Computed values

Task: estimate the DFT-r2SCAN result for the (10-10) LaAu3 surface (P6_3/mmc) (remark: on (10−10), next to Au and La).
Answer: r2SCAN dissociative adsorption energy of NH3 (adjacent fragments) -0.07 eV

Task: estimate the r2SCAN+rVV10 result for the (010) surface of LaIn3I6 (P21/c).
Answer: E_surf 0.18 J/m^2

Task: estimate the r2SCAN+rVV10 result for the (111) Ta3Cr3N surface (Fd-3m).
Answer: E_surf 2.99 J/m^2

Q: What does the study of a defect (r2SCAN, against HSE06's band edges) give for Li at an interstitial site (Li_{i}) in Bi3Ga5O12 (Ia-3d)?
A: The formation energy of the defect with the Fermi level at mid-gap, under growth conditions that favour it is 1.88 eV and the interstitial E_f at E_F = E_g/2 (elemental chemical potential) is -0.67 eV.

Task: estimate the r2SCAN+rVV10 result for CrGe7As8Te20 (P1).
Answer: V/N 27.5 Å³/atom

Q: What does the study of a molecule's splitting in DFT (r2SCAN, on a path from the gas that only a learned potential relaxed) give for the (013) surface of V5GaC2 (Immm) (remark: on (013))?
A: The activation barrier E_a for dissociative adsorption of H2(g) calculated with the r2SCAN functional is 0 eV.

Q: What does DFT-r2SCAN give for the (021) Ag3Al surface (Pmmn)?
A: The electron work function is 4.52 eV.

Task: estimate the vdW-DF-cx result for Bi3AsTe6 (R3m).
Answer: V/N 32.2 Å³/atom

Task: estimate the DFT-r2SCAN result for LaRh2B2N (I4/mmm).
Answer: incompressibility 210 GPa

Task: estimate the DFT-r2SCAN result for RbIrS2 (R-3m).
Answer: E_form -0.84 eV atom⁻¹

Q: What does r2SCANh give for SrZrN2 (R-3m)?
A: The calculated band-gap energy is 1.19 eV.

Task: estimate the r2SCAN+rVV10 result for Ba2BiInSe5 (Cmc2_1).
Answer: V/N 30.4 Å³/atom
When Ba2BiInSe5 (Cmc21) is measured, the volume is 30.29 Å³/atom (293 K, diffraction).

Task: estimate the r2SCAN+rVV10 result for ordered Mg0.125Cd0.875Te (F-43m).
Answer: incompressibility 42 GPa

Task: estimate the DFT-HSE06 result for KNaSe (P4/nmm).
Answer: calculated E_g^dir 3.08 eV and calculated fundamental gap including spin–orbit effects 2.95 eV

Task: estimate the RPBE result for the (11-21) TmMgIn surface (P-62m) (remark: on the MgIn side of (11−21), next to In, Mg and Tm).
Answer: RPBE dissociative adsorption energy of H2 (adjacent fragments) -0.76 eV

Task: estimate the the study of adsorption in HSE06+D4 (starting from r2SCAN's structures) result for the (100) surface of HoAsO4 (I41/amd).
Answer: energy of adsorption of hydrogen from D4-corrected HSE06 0.74 eV

Task: estimate the r2SCAN+rVV10 result for the (111) surface of MgCl6 (C2/m).
Answer: E_surf 0.23 J/m^2

Q: What does DFT-HSE06 give for Cs3ZnBr5 (I4/mcm)?
A: The calculated band-gap energy is 5.06 eV.

Q: What does r2SCAN+rVV10 give for Bi4P3Te (Pm)?
A: The E_form is 0.07 eV atom⁻¹.

Q: What does DFT-HSE06 give for Sr7Ag8Sn(AsO4)8 (P1)?
A: The V/N is 15.2 Å³/atom.

Q: What does DFT-r2SCAN give for Cu16Fe7ScSn8Se32 (I-42m)?
A: The D_calc is 5.51 g/cm³, the decomposition energy ΔE_d (compound minus competing phases) is 45 meV per atom, the cohesive energy E_c is 3.62 eV atom⁻¹ and the density of states at the Fermi energy is 0.10 per eV per atom.

Q: What does an optimally tuned hybrid (PBE-based) give for Mg2CdWO6 (P2_1)?
A: The tuned percentage of short-range HF exchange is 23.6 % and the Wannier spread Ω of the orbital used for tuning is 1.62 Å².

Q: What does DFT-r2SCAN give for Hf2CdN (P6_3/mmc)?
A: The incompressibility is 144 GPa.

Task: estimate the G0W0 from r2SCAN, with the vacuum from r2SCAN result for the (100) orthorhombic LaScO3 surface (Pnma) (against: SiC).
Answer: E_vac − E_VBM at the G0W0 level 7.24 eV and G0W0 electron affinity 0.26 eV

Q: What does DFT-r2SCAN give for LuWN3 (C2/c)?
A: The donor level depth E_C − E_D (hydrogenic model) is 129.3 meV, the donor Bohr radius is 3.88 Å and the total (electronic + ionic) dielectric constant ε_0 for screening of a point charge is 14.6.

Q: What does DFT-r2SCAN give for Hf3CuGa3 (Cmcm)?
A: The V/N is 17.4 Å³/atom.

Q: What does DD-r2SCANH with spin-orbit coupling give for Sr4Ta2O9 (P-3c1)?
A: The bandgap difference (lowest direct − fundamental, DD-r2SCANH) is 0.00 eV.

Q: What does the study of doping limits (r2SCAN+rVV10, against HSE06's band edges) give for NH4NO3 (P-42_1m)?
A: The E_pin(p-type) − E_VBM is 2.32 eV.

Q: What does DFT-r2SCAN give for the (001) Fe8Co surface (I4/mmm)?
A: The electron work function is 3.75 eV.

Task: estimate the DFT-HSE06 result for Mg5Se4S (R-3m).
Answer: calculated band-gap energy 2.74 eV

Q: What does DFT-HSE06 give for Mg2ZnO3 (P-3m1)?
A: The calculated band-gap energy is 4.99 eV.

Q: What does r2SCANh give for Ca7VMo8O32 (P1) (remark: the magnetic order is undecided)?
A: The magnetic moment is 0.06 μB/atom.